Experiment gives Li (Im-3m) a volume of 21.63 Å³/atom (293 K, diffraction). We ran r2SCAN meta-GGA on bcc Li (I-43d symmetry prior to optimization) and found that its volume is 21 Å³/atom.

Experimentally, BaF2 (Fm-3m) at ambient pressure has a volume of 19.86 Å³/atom (diffraction). When cubic BaF2 [Fm-3m] (at 2 GPa) is calculated with r2SCAN meta-GGA, the volume is 19 Å³/atom.

Experiment gives GaRu (Pm-3m) a volume of 13.64 Å³/atom (diffraction). When B2 GaRu is calculated with GGA-PBEsol, the volume is 13 Å³/atom.

When zinc-blende SiGe [F-43m] (-1% biaxial strain in the (001) plane) is calculated with Tersoff (force field), the volume is 21 Å³/atom.

In the lab, CaZn2Sb2 (P-3m1) shows a volume of 25.50 Å³/atom (diffraction). We ran PET-OMat-S (machine-learned potential) on CaZn2Sb2 [P-3m1, No. 164] and found that its volume is 26 Å³/atom.

We ran GGA-PBEsol on Al2GaN3 [Immm, No. 71] and found that its volume is 9 Å³/atom.

Measurements on Pt3Sn (Pm-3m) at ambient pressure find a volume of 16.00 Å³/atom (diffraction). We ran GGA-PBEsol on L12 Pt3Sn (pressurized to 2 GPa) and found that its volume is 16 Å³/atom.

We ran PET-OMat-S (machine-learned potential) on ZrSiC2 [P3m1, No. 156] (+2.4% strain applied along the [11-20] axis) and found that its volume is 14 Å³/atom.

Measurements on CaMg2Bi2 (P-3m1) at ambient pressure find a volume of 29.57 Å³/atom (173 K, diffraction). We ran DFT-LDA on CaMg2Bi2 [P-3m1] (at 4 GPa) and found that its volume is 26 Å³/atom.

We ran PW91 on InAuCuSb [P3m1] and found that its volume is 21 Å³/atom.

When GaN (P63mc) at ambient pressure is measured, the volume is 11.52 Å³/atom (diffraction). When hexagonal GaN (pressurized to 6 GPa) is calculated with Tersoff (force field), the volume is 11 Å³/atom.

When TaSiC2 [P3m1] is calculated with DFT-LDA, the volume is 12 Å³/atom.

We ran GGA-PBEsol on LaCl3 [Fm-3m, No. 225] and found that its volume is 21 Å³/atom.

We ran DFT-LDA on Sr2NH [R-3m, No. 166] and found that its volume is 19 Å³/atom.

When HfZrTiN3 [I4mm] is calculated with GGA-PBEsol, the volume is 11 Å³/atom.

Measurements on unstrained Na2Se (Fm-3m) find a volume of 26.31 Å³/atom (diffraction). We ran PET-OMAD-S (machine-learned potential) on antifluorite Na2Se ((111) biaxial strain, ε = -0.5%) and found that its volume is 26 Å³/atom.